First-principles data

- HfZrV4 (F-43m), SL with (m, n) = (1, 1): r2SCAN meta-GGA E_f 0.1 eV atom⁻¹
- PtSeTe, sheet, two layers, parallel, Te over Te: PBE+D3(BJ) lattice parameter along the a axis 3.875 Å, mean nearest-neighbour (NN) spacing 2.600 Å, z_max − z_min of the atomic positions 7.714 Å, centre-to-centre interlayer spacing 5.003 Å
- Sn2Ge2SSe2Te (Pm), SL with (m, n) = (2, 2): rev-vdW-DF2 ⟨dNN⟩ for Ge 2.595 Å, ⟨dNN⟩ for Sn 2.666 Å
- WSSe, sheet, 180°-twisted bilayer with Se in the hollow position: PET-OMat-S+D3(BJ) (machine-learned potential) adhesion energy between the two layers 0.514 J m⁻²
- Bi2SeTe2, sheet, two monolayers in the same orientation, tellurium above tellurium: DFT-LDA adhesion energy between the two layers 0.304 J m⁻²
- CoNiAsP (P-3m1), SL with (m, n) = (2, 2): SevenNet-0 (machine-learned potential) E_f -0.4 eV atom⁻¹
- Co2Cu2AlGaAs2 (Pm), SL with (m, n) = (1, 1): DFT (PBEsol) DOS near EF (about ±0.4 eV) 0.453 states/eV per atom
- GaScAs2 (R3m): mBJ (remark: doubtful) effective mass of electrons 0.60 m₀
- TaNbCN (P3), SL with (m, n) = (2, 2): PET-MAD-S 1.6 (machine-learned potential) V/N 12 Å^3/atom
- Cr2Se2Te, sheet: HSE06 hybrid DFT largest atomic spin magnetic moment 3.351 Bohr magnetons
- KLaTiRuO6 (P4mm), SL with (m, n) = (1, 1): MACE-MPA-0 (machine-learned potential) V/N 12 Å^3/atom
- CuCo2Ge2 (Pmma): DFT (PBE) E_f -0.2 eV atom⁻¹
- MgCdSe2 (I-42d): revPBE mh* (harmonic average over directions) 0.387 m₀
- AgGaO2 (P3m1): DFT (PBE) DOS near EF (about ±0.4 eV) 0.162 states/eV per atom
- Al2Ga2N2PAs (Pm), SL with (m, n) = (3, 3): r2SCAN meta-GGA calculated energy band gap 0.0 eV
- Al3Au (I4/mmm): PET-OMat-S (machine-learned potential) E_f -0.1 eV atom⁻¹
- SnS2, sheet, two layers, turned 180°, S over S: PBE+D3(BJ) lattice parameter along the a axis 3.661 Å, mean nearest-neighbour (NN) spacing 2.583 Å, z_max − z_min of the atomic positions 9.584 Å, centre-to-centre interlayer spacing 6.614 Å
- MnNiSTe (P3m1): revTPSS (remark: doubtful) calculated energy band gap 0.0 eV
- Zr2SnSiO8 (I-4m2): DFT (PBE) effective mass of electrons 0.72 m₀
- WTeO6 (R-3), SL with (m, n) = (1, 1): r2SCAN meta-GGA effective mass of electrons 0.60 m₀
- Mo2Co3Pt3 (P-4m2): SevenNet-l3i5 (machine-learned potential) V/N 14 Å^3/atom
- Fe2CoAg (Pmmm): DFT (PBEsol) DOS near EF (about ±0.4 eV) 0.852 states/eV per atom, spin polarisation in the vicinity of the Fermi level -55.38 %, largest atomic spin magnetic moment 2.664 Bohr magnetons
- orthorhombic SiS2: PBEsol+D3(BJ) (remark: doubtful: it relaxed to a cell whose proportions differ from the given one's by over 8%) calculated energy band gap 2.4 eV
- LiMg (P-6m2), SL with (m, n) = (1, 1): LAK V/N 21 Å^3/atom
- WS2, sheet, 180°-twisted bilayer with S in the hollow position: HSE06@PBE E_vac − E_VBM 5.5 eV
- SnGe3S2Se2 (Pm): DFT-LDA mh* (harmonic average over directions) 0.315 m₀
- Na2MgGeO4 (C2/m): mBJ (remark: doubtful) mh* (harmonic average over directions) 1.721 m₀
- Al2SeS, sheet, bilayer, 180° twist, Se on top of S: PBE+D3(BJ) lattice parameter along the a axis 3.636 Å, mean nearest-neighbour (NN) spacing 2.385 Å, z_max − z_min of the atomic positions 13.41 Å, centre-to-centre interlayer spacing 8.579 Å
- CdSiSeTe2, sheet: rSCAN (remark: doubtful) DOS near EF (about ±0.2 eV) 0.343 states/eV per atom
- otavite (CdCO3) (R-3c): MACE-MPA-0 (machine-learned potential) V/N 12 Å^3/atom [measured: volume 11.39 Å³/atom (diffraction)]
- BiSbSe3, sheet, untwisted bilayer, Se over a subsurface Se site of the other layer: HSE06+D3(BJ) calculated energy band gap 0.7 eV
- InTe, sheet: PET-MAD-S 1.6+D3(BJ) (machine-learned potential) E_f -0.4 eV atom⁻¹